Relaxed structures from a DFT study of Bi on C's site in Si2CN4 (Aea2)

They can include metastable forms and reference structures, such as a clean host or a free molecule. Learned potentials proposed many of the starting structures, and made any amorphous part.

A periodic cell (BiC11N48Si24, charge +1, atomic moments summing to 1.3 μB), relaxed in r2SCAN with forces of up to 0.23 eV/Å left:
84
Lattice="10.9346 0 0 5.4673 -6.963 -7.2743 5.4673 6.963 -7.2743" pbc="T T T"
C 16.401 0.009 -14.317
C 13.671 -0.005 -11.87
C 19.118 -0.021 -11.854
N 13.562 1.196 -11.851
N 13.792 -1.204 -11.827
N 19.23 -1.223 -11.826
N 18.984 1.175 -11.822
Si 7.644 -4.146 -9.667
Si 13.113 -4.146 -9.689
Si 10.399 -2.816 -9.689
Si 15.844 -2.791 -9.691
Si 11.484 2.793 -9.683
Si 16.974 2.795 -9.699
Si 8.772 4.118 -9.68
Si 14.205 4.1 -9.694
N 10.634 -1.181 -9.388
N 16.071 -1.156 -9.396
C 10.908 -0.008 -9.429
C 16.388 0.005 -9.431
N 11.176 1.165 -9.399
N 16.698 1.167 -9.401
N 15.711 3.71 -8.953
N 11.631 -3.747 -8.926
N 17.094 -3.696 -8.917
N 8.912 -3.273 -8.925
N 14.368 -3.255 -8.92
N 7.521 3.228 -8.922
N 12.99 3.176 -8.928
N 10.268 3.758 -8.924
N 5.688 5.607 -7.373
Si 11.488 -4.139 -7.254
Si 8.768 -2.823 -7.262
Si 14.173 -2.785 -7.266
Si 7.705 2.795 -7.257
Si 13.158 2.829 -7.251
Si 15.934 4.042 -7.269
Si 10.415 4.147 -7.25
Si 6.002 -3.974 -7.206
N 13.642 -1.193 -7.105
C 8.274 -0.008 -7.099
C 13.61 0.012 -7.07
N 8.212 1.195 -7.096
N 11.088 -5.759 -7.018
N 8.347 -1.211 -7.048
N 13.559 1.214 -6.977
N 10.774 5.778 -7.023
N 5.455 -5.554 -6.786
N 13.012 -3.807 -6.508
N 7.536 -3.749 -6.495
N 10.277 -3.164 -6.509
N 15.716 -2.987 -6.501
N 6.163 3.025 -6.5
N 11.647 3.197 -6.5
N 8.896 3.789 -6.507
N 14.395 3.797 -6.515
Si 7.674 -4.156 -4.83
Si 13.157 -4.168 -4.837
Si 4.946 -2.787 -4.794
Si 10.421 -2.83 -4.834
Si 6.002 2.786 -4.812
Si 11.477 2.826 -4.836
Si 8.736 4.149 -4.836
Si 14.214 4.141 -4.834
C 10.935 -0.001 -4.639
N 11.061 1.198 -4.594
N 10.802 -1.198 -4.549
C 5.454 0.007 -4.473
N 5.361 -1.194 -4.431
N 5.542 1.209 -4.419
N 6.157 -3.796 -4.084
N 11.639 -3.797 -4.091
N 3.428 -3.183 -4.078
N 8.898 -3.174 -4.093
N 13.013 3.12 -4.08
N 7.531 3.151 -4.09
N 4.808 3.818 -4.099
N 10.262 3.799 -4.086
N 3.044 -1.155 -2.191
C 8.055 -0.053 -2.199
N 7.874 1.138 -2.169
N 8.416 -1.208 -2.106
C 2.723 -0.01 -2.145
N 2.22 1.109 -1.997
Bi 10.771 0.268 -1.324

A periodic cell (BiC11N48Si24, charge -1), relaxed in r2SCAN with forces of up to 0.35 eV/Å left:
84
Lattice="10.9346 0 0 5.4673 -6.963 -7.2743 5.4673 6.963 -7.2743" pbc="T T T"
C 16.409 -0.01 -14.324
N 19.293 -1.266 -11.892
C 19.132 -0.074 -11.876
C 13.675 0.078 -11.896
N 13.53 1.272 -11.937
N 13.862 -1.11 -11.777
N 18.927 1.113 -11.776
Si 13.146 -4.166 -9.707
Si 7.688 -4.081 -9.678
Si 10.44 -2.838 -9.732
Si 15.862 -2.802 -9.682
Si 11.432 2.819 -9.729
Si 16.936 2.816 -9.678
Si 14.174 4.083 -9.674
Si 8.728 4.163 -9.705
N 10.879 -1.214 -9.567
C 10.94 -0.01 -9.589
N 11.002 1.195 -9.552
N 16.07 -1.152 -9.389
C 16.394 0.008 -9.418
N 16.714 1.168 -9.379
N 8.926 -3.118 -8.951
N 11.64 -3.803 -8.94
N 17.126 -3.689 -8.931
N 14.375 -3.255 -8.931
N 12.946 3.103 -8.949
N 7.49 3.265 -8.928
N 15.676 3.71 -8.928
N 10.23 3.783 -8.939
Si 11.477 -4.166 -7.263
Si 14.168 -2.853 -7.266
Si 8.806 -2.731 -7.276
Si 13.07 2.729 -7.269
Si 7.693 2.857 -7.265
Si 10.395 4.15 -7.264
Si 5.993 -4.012 -7.211
Si 15.872 4.029 -7.207
N 13.487 -1.316 -7.101
N 8.592 -1.076 -7.061
C 13.434 -0.113 -7.093
C 8.448 0.116 -7.106
N 8.357 1.316 -7.096
N 10.99 -5.768 -7.023
N 13.333 1.084 -7.03
N 10.894 5.749 -7.024
N 5.6 -5.508 -6.684
N 5.339 5.523 -6.679
N 13.015 -3.913 -6.515
N 7.533 -3.563 -6.514
N 10.298 -3.158 -6.51
N 15.716 -2.918 -6.535
N 6.146 2.927 -6.535
N 11.568 3.135 -6.51
N 14.327 3.592 -6.514
N 8.853 3.911 -6.517
Si 7.652 -4.067 -4.886
Si 14.216 4.073 -4.88
Si 13.139 -4.23 -4.827
Si 4.893 -2.768 -4.837
Si 10.421 -2.827 -4.824
Si 6.042 2.762 -4.839
Si 11.443 2.825 -4.82
Si 8.725 4.234 -4.83
C 10.931 0.001 -4.571
N 10.83 -1.201 -4.546
C 5.473 -0.004 -4.451
N 11.031 1.204 -4.514
N 5.114 -1.151 -4.405
N 5.833 1.144 -4.405
N 11.62 -3.824 -4.088
N 6.157 -3.691 -4.099
N 3.402 -3.226 -4.092
N 8.895 -3.157 -4.085
N 7.53 3.227 -4.092
N 12.969 3.161 -4.088
N 4.775 3.677 -4.102
N 10.246 3.834 -4.093
N 2.966 -1.139 -2.217
C 8.094 -0.062 -2.229
C 2.841 0.061 -2.227
N 8.002 1.141 -2.233
N 8.232 -1.26 -2.14
N 2.666 1.254 -2.149
Bi 10.93 0.008 -0.826

A periodic cell (BiC11N48Si24, charge -3), relaxed in r2SCAN with forces of up to 0.25 eV/Å left:
84
Lattice="10.9346 0 0 5.4673 -6.963 -7.2743 5.4673 6.963 -7.2743" pbc="T T T"
C 16.417 -0.055 -14.337
C 19.528 0.049 -12.183
N 13.963 -1.167 -11.776
N 19.358 -1.178 -11.785
C 13.728 0.021 -11.751
N 18.903 1.096 -11.71
N 13.558 1.207 -11.622
Si 10.438 -2.854 -9.77
Si 14.146 4.02 -9.764
Si 13.123 -4.204 -9.745
Si 7.694 -4.095 -9.701
Si 15.854 -2.859 -9.697
Si 11.407 2.797 -9.726
Si 16.884 2.788 -9.692
Si 8.68 4.152 -9.699
N 10.983 -1.252 -9.647
C 10.976 -0.045 -9.595
N 10.997 1.159 -9.483
N 16.127 -1.216 -9.419
C 16.375 -0.033 -9.428
N 16.601 1.146 -9.349
N 11.623 -3.841 -8.963
N 14.346 -3.278 -8.958
N 8.929 -3.122 -8.968
N 15.641 3.717 -8.956
N 17.113 -3.752 -8.928
N 12.914 3.107 -8.949
N 7.456 3.215 -8.943
N 10.187 3.744 -8.937
Si 11.466 -4.192 -7.28
Si 14.134 -2.873 -7.291
Si 8.876 -2.609 -7.317
N 9.039 -0.919 -7.34
Si 13.102 2.771 -7.274
Si 7.626 2.866 -7.271
Si 10.379 4.104 -7.269
Si 15.868 4.178 -7.252
Si 6.142 -3.864 -7.192
C 8.568 0.179 -7.179
N 11.016 -5.814 -7.057
N 13.549 -1.282 -7.144
C 13.515 -0.076 -7.104
N 13.46 1.126 -7.011
N 8.153 1.288 -6.965
N 10.887 5.704 -7.032
Bi 15.519 -6.493 -6.834
N 5.561 5.611 -6.817
N 6.085 2.996 -6.569
N 12.984 -3.905 -6.525
N 10.288 -3.206 -6.528
N 7.528 -3.126 -6.482
N 15.66 -3.031 -6.543
N 11.562 3.086 -6.522
N 14.306 3.726 -6.549
N 8.844 3.861 -6.524
N 6.397 -5.272 -6.319
Si 7.427 -4.299 -5.085
Si 5.998 2.774 -4.888
Si 14.208 4.209 -4.884
Si 13.117 -4.295 -4.811
Si 10.323 -2.92 -4.823
Si 4.836 -2.799 -4.832
Si 11.474 2.764 -4.829
Si 8.728 4.178 -4.839
N 10.702 -1.256 -4.567
C 10.92 -0.071 -4.58
C 5.444 -0.011 -4.554
N 5.074 -1.155 -4.517
N 5.812 1.133 -4.516
N 11.138 1.122 -4.537
N 11.577 -3.856 -4.1
N 6.082 -3.707 -4.078
N 8.805 -3.289 -4.147
N 3.325 -3.171 -4.097
N 7.494 3.214 -4.122
N 12.976 3.185 -4.107
N 4.751 3.647 -4.117
N 10.231 3.718 -4.095
C 8.119 -0.094 -2.314
N 7.975 1.107 -2.345
N 8.253 -1.289 -2.226
C 2.766 0.034 -2.182
N 2.634 1.234 -2.188
N 2.929 -1.161 -2.14

A periodic cell (BiC11N48Si24, charge -2, atomic moments summing to 0.6 μB), relaxed in r2SCAN with forces of up to 0.44 eV/Å left:
84
Lattice="10.9346 0 0 5.4673 -6.963 -7.2743 5.4673 6.963 -7.2743" pbc="T T T"
C 16.413 -0.044 -14.342
Bi 10.85 0.111 -13.007
N 19.155 -1.275 -11.83
C 18.958 -0.083 -11.831
N 18.757 1.103 -11.751
N 14.064 -1.154 -11.736
C 13.773 0.028 -11.655
N 13.54 1.199 -11.481
Si 14.13 4.021 -9.797
Si 13.119 -4.22 -9.746
Si 7.704 -4.143 -9.675
Si 15.867 -2.901 -9.688
Si 10.43 -2.834 -9.749
Si 11.411 2.797 -9.742
Si 16.869 2.773 -9.704
Si 8.68 4.133 -9.718
N 10.985 -1.245 -9.554
C 10.975 -0.036 -9.538
N 10.969 1.169 -9.469
N 16.22 -1.269 -9.383
C 16.413 -0.075 -9.438
N 16.626 1.11 -9.427
N 11.6 -3.862 -8.983
N 14.339 -3.273 -8.968
N 8.898 -3.075 -8.985
N 12.908 3.117 -8.962
N 7.448 3.2 -8.962
N 10.187 3.748 -8.955
N 15.606 3.663 -8.992
N 17.11 -3.831 -8.929
N 9.046 -0.825 -7.357
Si 15.83 4.288 -7.363
N 16.222 5.867 -7.438
Si 11.43 -4.19 -7.298
Si 14.162 -2.902 -7.296
Si 8.844 -2.523 -7.329
Si 13.113 2.769 -7.296
Si 7.608 2.921 -7.27
Si 10.393 4.11 -7.286
Si 6.217 -3.87 -7.193
C 8.5 0.234 -7.163
N 13.673 -1.284 -7.085
C 13.591 -0.078 -7.092
N 10.903 5.713 -7.073
N 11 -5.804 -7.005
N 13.499 1.126 -7.044
N 7.989 1.303 -6.929
N 10.267 -3.17 -6.564
N 6.093 3.226 -6.558
N 14.31 3.751 -6.554
N 12.963 -3.9 -6.539
N 15.67 -3.181 -6.545
N 7.488 -2.957 -6.471
N 11.576 3.09 -6.531
N 8.86 3.874 -6.526
N 6.754 -5.253 -6.393
Si 7.522 -4.254 -5.087
Si 10.321 -2.905 -4.858
Si 4.872 -2.825 -4.864
Si 5.977 2.831 -4.911
Si 14.152 4.079 -4.886
Si 13.069 -4.215 -4.845
Si 11.452 2.732 -4.846
Si 8.744 4.184 -4.827
C 5.387 0.012 -4.654
N 10.709 -1.272 -4.562
N 5.099 -1.159 -4.624
C 10.899 -0.086 -4.599
N 11.088 1.108 -4.584
N 5.655 1.189 -4.628
N 8.82 -3.305 -4.18
N 11.563 -3.844 -4.112
N 6.103 -3.741 -4.105
N 3.357 -3.237 -4.115
N 12.968 3.098 -4.1
N 7.485 3.209 -4.128
N 10.242 3.697 -4.09
N 4.742 3.756 -4.135
N 8.231 -1.295 -2.334
C 8.132 -0.098 -2.318
N 8.003 1.108 -2.272
N 2.905 -1.184 -2.225
C 2.8 0.017 -2.209
N 2.744 1.223 -2.166

A periodic cell (BiC11N48Si24, atomic moments summing to 0.6 μB), relaxed in r2SCAN:
84
Lattice="10.9346 0 0 5.4673 -6.963 -7.2743 5.4673 6.963 -7.2743" pbc="T T T"
C 16.408 -0.009 -14.314
N 19.298 -1.261 -11.89
C 19.133 -0.069 -11.871
C 13.673 0.071 -11.891
N 13.522 1.264 -11.933
N 13.849 -1.119 -11.784
N 18.943 1.12 -11.782
Si 13.141 -4.165 -9.709
Si 7.691 -4.082 -9.68
Si 10.441 -2.832 -9.724
Si 15.857 -2.796 -9.686
Si 11.432 2.815 -9.723
Si 16.942 2.809 -9.683
Si 14.171 4.084 -9.678
Si 8.733 4.162 -9.706
C 10.94 -0.009 -9.567
N 10.878 -1.213 -9.542
N 11.004 1.195 -9.533
N 16.087 -1.156 -9.372
C 16.396 0.007 -9.402
N 16.703 1.171 -9.362
N 11.636 -3.809 -8.941
N 17.12 -3.7 -8.934
N 14.375 -3.26 -8.931
N 8.922 -3.118 -8.95
N 12.95 3.105 -8.949
N 7.492 3.268 -8.93
N 15.682 3.718 -8.932
N 10.234 3.79 -8.941
Si 11.469 -4.17 -7.264
Si 14.157 -2.861 -7.271
Si 8.81 -2.728 -7.276
Si 13.066 2.727 -7.271
Si 7.704 2.866 -7.271
Si 10.403 4.153 -7.265
Si 6.025 -3.983 -7.226
Si 15.841 4.002 -7.223
N 13.545 -1.305 -7.073
C 13.48 -0.103 -7.072
C 8.396 0.105 -7.082
N 8.294 1.304 -7.072
N 10.985 -5.768 -7.012
N 8.535 -1.089 -7.034
N 13.378 1.095 -7.012
N 10.896 5.749 -7.016
N 5.7 -5.56 -6.715
N 5.229 5.579 -6.713
N 13.008 -3.913 -6.517
N 7.544 -3.594 -6.514
N 10.299 -3.148 -6.51
N 15.701 -3.013 -6.529
N 6.162 3.025 -6.529
N 11.568 3.128 -6.51
N 14.318 3.617 -6.514
N 8.862 3.909 -6.518
Si 7.66 -4.074 -4.871
Si 14.21 4.078 -4.865
Si 13.134 -4.226 -4.827
Si 4.893 -2.782 -4.833
Si 10.422 -2.823 -4.824
Si 6.043 2.779 -4.835
Si 11.443 2.82 -4.82
Si 8.733 4.228 -4.83
C 10.931 0.001 -4.565
N 5.119 -1.151 -4.476
N 10.832 -1.201 -4.529
C 5.473 -0.002 -4.517
N 5.829 1.147 -4.476
N 11.03 1.204 -4.5
N 11.617 -3.826 -4.09
N 6.157 -3.702 -4.1
N 3.401 -3.224 -4.092
N 8.894 -3.154 -4.086
N 7.534 3.225 -4.093
N 12.973 3.155 -4.088
N 4.777 3.691 -4.1
N 10.252 3.835 -4.093
N 2.955 -1.14 -2.214
C 8.097 -0.061 -2.222
C 2.836 0.06 -2.217
N 8.012 1.142 -2.228
N 8.266 -1.254 -2.113
N 2.632 1.248 -2.117
Bi 10.931 0.007 -0.944

A periodic cell (BiC11N48Si24, charge +1, atomic moments summing to 1.3 μB), relaxed in r2SCAN with forces of up to 0.23 eV/Å left:
84
Lattice="10.9346 0 0 5.4673 -6.963 -7.2743 5.4673 6.963 -7.2743" pbc="T T T"
C 16.406 -0.014 -14.315
Bi 10.894 0.046 -12.742
N 13.24 1.07 -12.055
N 19.398 -1.145 -11.954
C 13.728 -0.048 -11.937
C 19.026 0.011 -11.891
N 14.03 -1.198 -11.818
N 18.823 1.192 -11.816
Si 7.675 -4.152 -9.712
Si 13.157 -4.152 -9.706
Si 10.416 -2.836 -9.699
Si 15.879 -2.824 -9.727
Si 11.449 2.817 -9.699
Si 16.913 2.827 -9.718
Si 8.709 4.138 -9.701
Si 14.183 4.128 -9.722
N 16.271 -1.195 -9.52
C 16.383 0.006 -9.527
N 16.49 1.207 -9.493
N 10.802 -1.209 -9.42
C 10.939 -0.011 -9.421
N 11.076 1.187 -9.423
N 11.631 -3.811 -8.964
N 17.102 -3.762 -8.968
N 8.896 -3.186 -8.972
N 14.362 -3.158 -8.963
N 7.5 3.148 -8.96
N 12.969 3.166 -8.968
N 10.233 3.784 -8.962
N 15.699 3.793 -8.964
Si 11.464 -4.162 -7.287
Si 5.943 -4.081 -7.303
Si 8.721 -2.841 -7.298
Si 14.173 -2.783 -7.291
Si 7.679 2.777 -7.289
Si 13.148 2.829 -7.293
Si 10.405 4.134 -7.286
Si 15.914 4.108 -7.29
N 16.059 -5.572 -7.058
C 8.201 -0.034 -7.052
C 13.658 0.025 -7.05
N 11.094 -5.782 -6.995
N 8.306 -1.234 -7.018
N 13.724 -1.179 -7.032
N 8.099 1.167 -7.026
N 13.587 1.227 -7.01
N 5.79 5.6 -7.003
N 10.783 5.754 -7.011
N 7.489 -3.816 -6.564
N 14.366 3.823 -6.558
N 12.982 -3.79 -6.539
N 10.236 -3.194 -6.547
N 15.71 -3.052 -6.53
N 6.145 3.065 -6.531
N 11.628 3.161 -6.543
N 8.884 3.771 -6.54
Si 7.629 -4.167 -4.893
Si 13.097 -4.105 -4.86
Si 10.358 -2.826 -4.872
Si 11.501 2.777 -4.871
Si 8.777 4.085 -4.864
Si 14.211 4.135 -4.878
Si 4.92 -2.789 -4.836
Si 6.004 2.795 -4.839
N 10.582 -1.182 -4.597
C 10.911 -0.023 -4.631
N 11.234 1.137 -4.61
N 5.318 -1.194 -4.485
C 5.465 0.002 -4.52
N 5.612 1.198 -4.481
N 6.117 -3.832 -4.125
N 11.605 -3.732 -4.109
N 8.869 -3.289 -4.112
N 3.412 -3.2 -4.105
N 7.513 3.207 -4.106
N 13.001 3.197 -4.115
N 10.265 3.708 -4.112
N 4.804 3.828 -4.125
C 8.208 -0.01 -2.255
N 2.858 -1.204 -2.194
N 8.319 -1.211 -2.242
C 2.705 -0.01 -2.205
N 2.557 1.187 -2.163
N 8.085 1.189 -2.223

A periodic cell (BiC11N48Si24, atomic moments summing to 0.7 μB), relaxed in r2SCAN with forces of up to 0.27 eV/Å left:
84
Lattice="10.9346 0 0 5.4673 -6.963 -7.2743 5.4673 6.963 -7.2743" pbc="T T T"
C 16.413 -0.001 -14.348
Bi 10.951 -0.016 -12.764
N 19.402 -1.153 -11.932
C 13.81 0.001 -11.895
C 19.026 0.001 -11.897
N 13.456 1.162 -11.919
N 14.032 -1.178 -11.841
N 18.784 1.175 -11.834
Si 7.678 -4.164 -9.722
Si 13.172 -4.123 -9.718
Si 10.417 -2.831 -9.71
Si 15.908 -2.829 -9.726
Si 11.48 2.825 -9.709
Si 16.922 2.826 -9.725
Si 8.723 4.12 -9.718
Si 14.22 4.164 -9.718
N 16.33 -1.205 -9.516
C 16.417 -0.002 -9.536
N 16.503 1.201 -9.514
N 10.756 -1.194 -9.417
C 10.948 -0.002 -9.419
N 11.138 1.189 -9.409
N 11.648 -3.781 -8.971
N 17.11 -3.793 -8.972
N 8.904 -3.205 -8.976
N 14.378 -3.134 -8.973
N 7.518 3.131 -8.974
N 12.993 3.201 -8.978
N 10.248 3.777 -8.973
N 15.721 3.787 -8.97
Si 5.931 -4.162 -7.294
Si 11.484 -4.144 -7.297
Si 8.719 -2.859 -7.302
Si 14.205 -2.768 -7.295
Si 7.689 2.764 -7.296
Si 13.178 2.857 -7.303
Si 10.411 4.14 -7.3
Si 15.969 4.163 -7.293
N 13.714 -1.167 -7.051
C 8.238 -0.042 -7.071
C 13.655 0.038 -7.069
N 8.18 1.162 -7.058
N 11.118 -5.771 -7.035
N 16.068 -5.601 -6.985
N 8.305 -1.246 -7.026
N 13.585 1.241 -7.03
N 5.814 5.612 -7.002
N 10.772 5.769 -7.045
N 7.501 -3.836 -6.565
N 10.246 -3.192 -6.554
N 15.746 -3.011 -6.556
N 6.148 3.002 -6.558
N 11.651 3.192 -6.555
N 14.398 3.831 -6.566
N 13 -3.775 -6.548
N 8.896 3.769 -6.55
Si 7.668 -4.136 -4.887
Si 13.11 -4.12 -4.874
Si 4.939 -2.796 -4.859
Si 10.383 -2.806 -4.883
Si 6.023 2.789 -4.862
Si 11.512 2.81 -4.883
Si 8.782 4.118 -4.876
Si 14.233 4.137 -4.89
C 10.952 0.002 -4.662
N 10.671 -1.167 -4.643
N 11.232 1.173 -4.632
N 5.299 -1.194 -4.468
C 5.482 -0.003 -4.506
N 5.664 1.188 -4.463
N 6.148 -3.814 -4.128
N 11.618 -3.731 -4.12
N 3.433 -3.225 -4.12
N 8.881 -3.193 -4.124
N 7.527 3.221 -4.12
N 13.013 3.205 -4.125
N 10.276 3.733 -4.121
N 4.815 3.807 -4.128
N 2.866 -1.222 -2.22
N 8.373 -1.175 -2.199
C 2.718 -0.026 -2.238
C 8.246 0.024 -2.231
N 2.591 1.173 -2.217
N 8.097 1.22 -2.224

A periodic cell (BiC11N48Si24, charge -3), relaxed in r2SCAN with forces of up to 0.21 eV/Å left:
84
Lattice="10.9346 0 0 5.4673 -6.963 -7.2743 5.4673 6.963 -7.2743" pbc="T T T"
C 16.433 0.006 -14.336
Bi 10.973 0.131 -12.81
C 13.277 -0.087 -12.131
N 13.597 1.161 -11.889
N 14.02 -1.107 -11.832
C 19.015 -0.035 -11.65
N 18.706 1.142 -11.713
N 19.269 -1.203 -11.499
Si 7.783 -4.042 -9.803
Si 13.224 -4.173 -9.718
Si 10.5 -2.827 -9.72
Si 15.957 -2.792 -9.711
Si 11.482 2.815 -9.738
Si 16.961 2.883 -9.678
Si 14.199 4.098 -9.683
Si 8.784 4.191 -9.737
C 10.945 0.011 -9.49
N 10.94 1.221 -9.492
N 10.932 -1.195 -9.437
N 16.226 -1.135 -9.395
C 16.402 0.056 -9.44
N 16.582 1.254 -9.392
N 17.228 -3.701 -9.01
N 14.452 -3.242 -8.956
N 9 -3.146 -8.951
N 13.006 3.061 -8.965
N 7.561 3.243 -8.964
N 10.298 3.83 -8.975
N 11.721 -3.781 -8.941
N 15.737 3.842 -8.921
N 5.87 -5.941 -7.405
Si 6.12 -4.324 -7.367
Si 11.509 -4.148 -7.272
Si 14.3 -2.968 -7.268
Si 8.793 -2.801 -7.283
N 12.971 0.841 -7.294
Si 13.074 2.547 -7.309
Si 7.749 2.873 -7.291
Si 10.462 4.152 -7.288
Si 15.752 3.942 -7.184
N 11.015 -5.752 -7.057
C 13.464 -0.247 -7.135
C 8.336 0.051 -7.1
N 8.206 1.25 -7.1
N 8.48 -1.144 -7.049
N 10.929 5.764 -7.036
N 13.918 -1.347 -6.93
N 15.806 -3.3 -6.551
N 11.631 3.135 -6.554
N 13.042 -3.909 -6.515
N 7.585 -3.727 -6.534
N 10.33 -3.125 -6.523
N 6.243 3.148 -6.536
N 14.414 3.1 -6.481
N 8.945 3.851 -6.543
N 15.351 5.302 -6.284
Si 14.422 4.283 -5.066
Si 7.742 -4.22 -4.881
Si 4.997 -2.873 -4.908
Si 13.142 -4.189 -4.814
Si 10.418 -2.763 -4.837
Si 6.109 2.797 -4.849
Si 11.573 2.894 -4.845
Si 8.793 4.258 -4.846
N 5.296 -1.216 -4.679
C 5.555 -0.038 -4.67
N 10.71 -1.113 -4.59
C 10.972 0.068 -4.588
N 5.82 1.137 -4.607
N 11.226 1.243 -4.537
N 13.086 3.301 -4.181
N 6.224 -3.753 -4.106
N 11.66 -3.678 -4.072
N 3.48 -3.236 -4.121
N 8.925 -3.176 -4.092
N 7.627 3.157 -4.112
N 4.878 3.713 -4.08
N 10.322 3.826 -4.114
N 2.769 1.271 -2.375
N 2.952 -1.136 -2.261
C 2.842 0.073 -2.325
N 8.231 -1.261 -2.162
C 8.17 -0.056 -2.187
N 8.058 1.144 -2.175

A periodic cell (BiC11N48Si24, atomic moments summing to 0.7 μB), relaxed in r2SCAN with forces of up to 0.34 eV/Å left:
84
Lattice="10.9346 0 0 5.4673 -6.963 -7.2743 5.4673 6.963 -7.2743" pbc="T T T"
C 16.404 -0.013 -14.33
Bi 10.898 0.029 -12.77
N 13.336 1.112 -11.986
N 19.325 -1.172 -11.913
C 13.765 -0.025 -11.907
C 18.994 -0.005 -11.876
N 14.048 -1.186 -11.808
N 18.794 1.178 -11.81
Si 7.662 -4.162 -9.708
Si 13.154 -4.14 -9.712
Si 10.406 -2.835 -9.702
Si 15.885 -2.832 -9.722
Si 11.456 2.82 -9.702
Si 16.906 2.829 -9.715
Si 8.709 4.126 -9.708
Si 14.194 4.141 -9.716
N 16.282 -1.2 -9.525
C 16.387 0.001 -9.533
N 16.486 1.204 -9.503
N 10.782 -1.206 -9.406
C 10.938 -0.009 -9.413
N 11.094 1.187 -9.408
N 11.629 -3.802 -8.965
N 17.096 -3.776 -8.965
N 8.89 -3.196 -8.971
N 14.358 -3.148 -8.967
N 7.501 3.138 -8.965
N 12.972 3.179 -8.968
N 10.231 3.777 -8.962
N 15.701 3.793 -8.963
Si 5.91 -4.155 -7.293
Si 11.467 -4.156 -7.289
Si 8.705 -2.857 -7.296
Si 14.185 -2.777 -7.29
Si 7.668 2.77 -7.288
Si 13.161 2.845 -7.292
Si 10.399 4.13 -7.287
Si 15.944 4.167 -7.285
C 8.223 -0.037 -7.061
C 13.638 0.028 -7.061
N 11.1 -5.782 -7.014
N 16.056 -5.602 -7.016
N 8.313 -1.239 -7.022
N 13.688 -1.177 -7.048
N 8.144 1.166 -7.042
N 13.576 1.232 -7.017
N 5.803 5.608 -6.972
N 10.773 5.756 -7.027
N 7.478 -3.826 -6.562
N 15.727 -3.005 -6.55
N 6.128 3.012 -6.55
N 14.374 3.831 -6.557
N 12.984 -3.786 -6.54
N 10.229 -3.202 -6.547
N 11.632 3.171 -6.544
N 8.879 3.77 -6.54
Si 7.635 -4.155 -4.89
Si 13.1 -4.121 -4.863
Si 4.923 -2.79 -4.855
Si 10.361 -2.827 -4.874
Si 5.998 2.795 -4.856
Si 11.496 2.784 -4.872
Si 8.769 4.105 -4.865
Si 14.205 4.131 -4.878
N 10.598 -1.181 -4.619
C 10.917 -0.02 -4.648
N 11.232 1.141 -4.628
N 5.3 -1.192 -4.466
C 5.461 0.002 -4.504
N 5.622 1.197 -4.461
N 6.125 -3.816 -4.121
N 11.606 -3.735 -4.111
N 8.868 -3.253 -4.114
N 3.417 -3.213 -4.112
N 7.506 3.214 -4.113
N 12.998 3.18 -4.116
N 10.259 3.709 -4.112
N 4.794 3.817 -4.122
N 2.864 -1.214 -2.207
N 8.32 -1.199 -2.236
C 2.705 -0.02 -2.212
C 8.212 0.003 -2.25
N 2.568 1.177 -2.176
N 8.078 1.201 -2.229

A periodic cell (BiC11N48Si24, charge -1), relaxed in r2SCAN with forces of up to 0.17 eV/Å left:
84
Lattice="10.9346 0 0 5.4673 -6.963 -7.2743 5.4673 6.963 -7.2743" pbc="T T T"
C 16.414 -0.041 -14.329
Bi 11.107 -0.151 -12.87
C 19.051 -0.049 -11.881
N 18.987 1.157 -11.869
N 13.979 -1.166 -11.837
N 19.191 -1.248 -11.843
C 13.824 0.035 -11.705
N 13.602 1.21 -11.55
Si 14.129 4.041 -9.798
Si 13.112 -4.211 -9.748
Si 7.696 -4.137 -9.676
Si 15.863 -2.906 -9.695
Si 10.421 -2.822 -9.744
Si 11.406 2.818 -9.732
Si 16.876 2.77 -9.71
Si 8.68 4.156 -9.716
N 10.971 -1.229 -9.542
C 16.424 -0.078 -9.456
C 10.961 -0.02 -9.507
N 10.964 1.186 -9.462
N 16.234 -1.272 -9.425
N 16.635 1.109 -9.431
N 11.593 -3.853 -8.989
N 14.332 -3.256 -8.978
N 8.887 -3.069 -8.992
N 12.913 3.123 -8.967
N 7.452 3.206 -8.97
N 15.62 3.688 -8.994
N 10.188 3.772 -8.957
N 17.09 -3.859 -8.931
Si 15.795 4.265 -7.355
Si 11.433 -4.183 -7.303
Si 14.157 -2.875 -7.309
Si 8.837 -2.568 -7.328
N 8.936 -0.87 -7.294
Si 13.102 2.772 -7.3
Si 7.603 2.913 -7.282
Si 10.393 4.116 -7.285
N 16.128 5.903 -7.345
Si 6.149 -3.957 -7.202
N 13.693 -1.26 -7.092
C 13.602 -0.057 -7.091
C 8.417 0.206 -7.132
N 11.012 -5.8 -7.009
N 13.506 1.145 -7.035
N 10.891 5.717 -7.034
N 7.929 1.292 -6.927
N 12.961 -3.869 -6.553
N 10.268 -3.17 -6.563
N 15.661 -3.176 -6.55
N 6.095 3.275 -6.561
N 14.295 3.762 -6.554
N 7.506 -3.152 -6.504
N 11.572 3.089 -6.534
N 8.86 3.852 -6.537
N 6.536 -5.339 -6.311
Si 7.504 -4.253 -5.065
Si 13.09 -4.177 -4.864
Si 10.325 -2.908 -4.858
Si 4.872 -2.804 -4.868
Si 11.453 2.723 -4.851
Si 5.969 2.845 -4.914
Si 14.145 4.089 -4.882
Si 8.746 4.149 -4.844
C 5.389 0.031 -4.673
N 5.141 -1.146 -4.643
C 10.927 -0.098 -4.587
N 11.128 1.095 -4.576
N 5.623 1.215 -4.647
N 10.734 -1.284 -4.542
N 8.811 -3.284 -4.18
N 11.567 -3.88 -4.126
N 6.096 -3.731 -4.098
N 3.35 -3.18 -4.119
N 12.961 3.119 -4.097
N 7.476 3.213 -4.132
N 10.237 3.691 -4.098
N 4.746 3.791 -4.142
N 8.244 -1.282 -2.294
C 8.139 -0.084 -2.302
N 8.012 1.121 -2.27
N 2.888 -1.169 -2.18
C 2.794 0.032 -2.179
N 2.74 1.238 -2.132
